Calculated properties

According to r2SCAN, zinc-blende GaSb has a theoretical band-gap energy of 0.4 eV. When it is measured, the band gap is 0.81 eV (zincblende, 4 K).
According to r²SCANh, Sn15TaTe16 (R3m, rhombohedral) has a density ρ of 6.39 g/cc and an energy relative to competing phases of 77 meV atom⁻¹.
According to PBEsol, the (120) surface of Ag2HgSnSe4 (Pmn21) has a surface formation energy of 0.2 J/m2.
According to RPBE, the (131) surface plane of Sc5ZrN6 (C2/m, monoclinic) has an E_ads of CO (RPBE) of -0.33 eV.
At the r2SCAN level, the (010) surface of NiFeS4 (P21/c) shows an IP of 4.7 eV.
At the r2SCAN level, Ag2GaAlS4 (I-4, tetragonal) shows a cell volume per atom of 21 Å^3/atom.
According to r2SCAN, PtIn12V3O28 (P1, triclinic) has a formation energy from the elements of -1.9 eV/atom.
According to r2SCAN, AgAuTeS3 (P21/c, monoclinic) has a net magnetic moment μ of 0.0 μB per atom.
At the r2SCAN level, the (001) surface of Ti2Zn2Al (P4/m) shows a surface formation energy of 1.9 J/m2.
According to RPBE, the (120) surface of Ti11Co4Ga9 (Cmmm) has an E_ads of OH (RPBE) of -2.178 eV.
At the r2SCAN level, the (001) surface plane of Y2HgO4 (C2/m, monoclinic) shows an IP of 6.4 eV.
At the the study of a defect (r²SCAN, against HSE06's band edges) level, Fe on In's site in stannite CuZn2InS4 (I-42m) shows an energy of formation of the defect with the Fermi energy at the gap centre, in the growth limit that favours it of 0.39 eV.
According to r2SCAN, orthorhombic Li2NiO2 has a compression modulus of 109 GPa.
According to G0W0 from r²SCAN, with spin-orbit coupling where it matters, averaged at 300 K, over all directions, Mg2Ga2Se4S (P-3m1, trigonal) (start: r²SCAN, carriers: electrons) has an average electron effective mass (G0W0) of 0.18 m0.
According to r²SCAN+rVV10, Ba6ZrS8 (Fm-3m, cubic) has a cell volume per atom of 33 Å^3/atom.
At the r²SCAN+U level, FeGa7Mo8O32 (Fmm2, orthorhombic) shows a formation energy from the elements of -2.0 eV/atom.